DFT results

## KY2PTe2 (P-3m1)
r2SCAN+rVV10 results
formation energy per atom: -1.69 eV atom⁻¹

## MgAl₂GeN₄ (Pc, No. 7)
DFT (r2SCAN) results
formation energy per atom: -1.17 eV atom⁻¹

## Be₃WN₄ (Pmn2₁, No. 31)
r2SCAN+rVV10 results
formation energy per atom: -1.02 eV atom⁻¹

## TmCu₃I₃Br₃ (P-31m, No. 162)
DFT (r2SCAN) results
formation energy per atom: -0.98 eV atom⁻¹

## CaCoSi2O6 (C2/c)
r2SCAN+U results
formation energy per atom: -2.89 eV atom⁻¹

## ZrTaVIr3Sn2Bi (Cm)
DFT (r2SCAN) results
formation energy per atom: -0.56 eV atom⁻¹

## Cs₆ZnAs₂Se (R-3m, No. 166)
r2SCAN+rVV10 results
formation energy per atom: -0.80 eV atom⁻¹

## tetragonal SrTiO3 (I4/mcm)
hybrid DFT (HSE06) results
formation energy per atom: -3.27 eV atom⁻¹
experimental value: SrTiO3 (Pm-3m): formation enthalpy -1671 kJ/mol (298 K, Kubaschewski's thermochemical tables)

## Cs10LiCu4Nb4AsTe20 (C2)
r2SCAN+rVV10 results
formation energy per atom: -0.80 eV atom⁻¹

## T′-La₂CuO₄ (I4/mmm, No. 139)
r2SCAN+U+rVV10 results
formation energy per atom: -2.95 eV atom⁻¹

## Ti₂VFe₆AlSi₂ (Immm, No. 71)
r2SCAN+rVV10 results
formation energy per atom: -0.46 eV atom⁻¹

## TiAlGe (Cmcm, No. 63)
DFT (r2SCAN) results
formation energy per atom: -0.45 eV atom⁻¹

## Sr₃AcMnFeTi₂O₁₂ (I4₁/amd, No. 141)
DFT (r2SCAN) results
formation energy per atom: -3.08 eV atom⁻¹

## AgZn₂InS₄ (Pc, No. 7)
hybrid DFT (HSE06) results
formation energy per atom: -0.76 eV atom⁻¹

## NbS₂ (Ama2, No. 40)
r2SCAN+rVV10 results
formation energy per atom: -1.21 eV atom⁻¹
experimental value: NbS2 (phase not stated): formation enthalpy -356 kJ/mol (298.15 K)

## TiTa6V12WS38 (P1)
DFT (r2SCAN) results
formation energy per atom: -1.15 eV atom⁻¹

## BiAs (R-3c, No. 167)
r2SCAN+rVV10 results
formation energy per atom: 0.05 eV atom⁻¹

## Ca₄IrIn (P-1, No. 2)
DFT (r2SCAN) results
formation energy per atom: -0.44 eV atom⁻¹

## Bi₂Se₃ (P2₁/m, No. 11)
r2SCAN+rVV10 results
formation energy per atom: -0.39 eV atom⁻¹
experimental value: Bi2Se3 (R-3m): formation enthalpy -33.45 kcal/mol, or -0.2901 eV/atom (298 K, thermochemical measurement)

## 6H-BN (P63mc)
r2SCAN+rVV10 results
formation energy per atom: -1.38 eV atom⁻¹
experimental value: BN (P63/mmc): formation enthalpy -250 kJ/mol (298 K, NIST-JANAF thermochemical tables)

## SnS (P2₁3, No. 198), no spin
r2SCAN+rVV10 results
formation energy per atom: -0.47 eV atom⁻¹
experimental value: SnS (Pnma): formation enthalpy -100 kJ/mol (298 K)

## RbCuC2 (P4/mmm)
DFT (r2SCAN) results
formation energy per atom: 0.24 eV atom⁻¹

## Na₄W₁₁Si₁₈ (P4/nmm, No. 129)
r2SCAN+rVV10 results
formation energy per atom: -0.24 eV atom⁻¹

## ordered Ru₂ZnSn₀.₅Ge₀.₅ (P4/mmm, No. 123)
r2SCAN+rVV10 results
formation energy per atom: -0.12 eV atom⁻¹

## Ca₂SnON₂ (P-3m1, No. 164)
r2SCAN+rVV10 results
formation energy per atom: -1.56 eV atom⁻¹

## Sc₇HfW₁₁SbO₄₈ (P1, No. 1)
DFT (r2SCAN) results
formation energy per atom: -2.73 eV atom⁻¹

## CaMgAl₂Si₂N₆ (Pc, No. 7)
DFT (r2SCAN) results
formation energy per atom: -1.34 eV atom⁻¹

## LaC₇ (C2/m, No. 12)
r2SCAN+D4 results
formation energy per atom: -0.13 eV atom⁻¹

## LiTl11Pa4F32 (Amm2)
PBE0 results
formation energy per atom: -3.02 eV atom⁻¹

## Mg₂Sb₄SiBr₈ (P3m1, No. 156)
r2SCAN+rVV10 results
formation energy per atom: -0.94 eV atom⁻¹

## Rb₃Zr₂I₇ (Amm2, No. 38)
r2SCAN+rVV10 results
formation energy per atom: -1.28 eV atom⁻¹

## VAl₄ (P2₁/m, No. 11), no spin
DFT (r2SCAN) results
formation energy per atom: -0.19 eV atom⁻¹